DFT results

hybrid DFT (HSE06) run on ZrGeTe3Se (#36) finished: calculated layer band gap = 1.14 eV
r2SCAN+rVV10 run on Zn0.371Hg0.629Te (#216), disordered solid solution finished: formation energy = -0.29 eV/atom
r2SCAN+rVV10 run on Ba5P4 (#64) finished: volume = 32.3 Å³/atom; vs measured: Ba5P4 (Pnma): volume 32.10 Å³/atom (diffraction)
r2SCAN+rVV10 with HSE06 band edges run on SrAu2SnSe4 (#23), Vac_{Au} defect, at the allowed chemical potentials that minimize its formation energy finished: formation energy with Fermi level in mid gap = -0.18 eV
DFT (r2SCAN) run on gallium monoarsenide (GaAs), S_{As}-Te_{As} (remark: the host may rearrange around S_As–Te_As(0)) finished: transition level above valence band (+2/0) = 0.97 eV
DFT (r2SCAN) run on orthorhombic barium difluoride (#62), (001) surface, outermost layer F, subsurface Ba finished: outer atoms move out from slab middle (F) = -0.17 Å
DFT (r2SCAN) run on Y3ScO6 (#36), (110) surface, outermost layer O, subsurface YO finished: outer atoms move out from slab middle (O) = -0.28 Å
r2SCAN+rVV10 with HSE06 band edges run on CsAsSe2 (#61), Vac_{Cs} defect, at the allowed chemical potentials that minimize its formation energy (remark: further charges may be stable) finished: formation energy with Fermi level at valence band top (charge -1) = 1.39 eV
hybrid DFT (HSE06) run on monoclinic hafnium(IV) oxide (#14), Sr_{Hf}-Vac_{O} (remark: the host may rearrange around Sr_Hf–v_O(+2); a lower state of Sr_Hf–v_O(+2) may be missing) finished: transition level above valence band (+2/0) = 0.76 eV, transition level below conduction band (+2/0) = 4.92 eV
r2SCAN with HSE06 band edges run on chalcopyrite MgSnP2, Gd_{Mg} defect (remark: further charges may be stable) finished: unpaired electrons outside 4f shells (charge +1) = 0.00, unpaired electrons outside 4f shells (charge 0) = 1
r2SCAN+rVV10 run on Pd(AsF6)2 (#2), (001) surface, outermost layer F, subsurface F, F and As finished: cleavage energy = 15.5 meV/Å², tensile surface stress averaged over directions = 0.0 N/m
hybrid DFT (HSE06) run on Ag2BeSnSe4 (#82), (102) surface, outermost layer Se, subsurface Ag2BeSnSe2, from the bulk band edges finished: ionization energy = 6.09 eV
r2SCAN with HSE06 band edges run on RuAsTe (#14), Br_{Te} defect (remark: further charges may be stable) finished: unpaired electrons (charge +1) = 0.00, unpaired electrons (charge 0) = 1
hybrid DFT (HSE06) run on BaThBr6 (#51), Se_{Br} defect, Wyckoff site 4i, x = 0.07, y = 0, z = 0.86 finished: transition level above valence band (+3/+1) = 0.34 eV, transition level below conduction band (+3/+1) = 3.65 eV, transition level above valence band (+1/0) = 1.39 eV, transition level below conduction band (+1/0) = 2.60 eV, transition level above valence band (0/-1) = 1.69 eV, transition level below conduction band (0/-1) = 2.31 eV
DFT (r2SCAN) run on In0.25Ga0.75TaO4 (#13), disordered solid solution finished: mean nearest neighbour distances (Ga–O) = 2.00 Å, mean nearest neighbour distances (In–O) = 2.14 Å
DFT (r2SCAN) run on CaAuSb (#194), (10-12) surface, outermost layer AuSb, subsurface 2 Ca finished: tensile surface stress averaged over directions = 1.0 N/m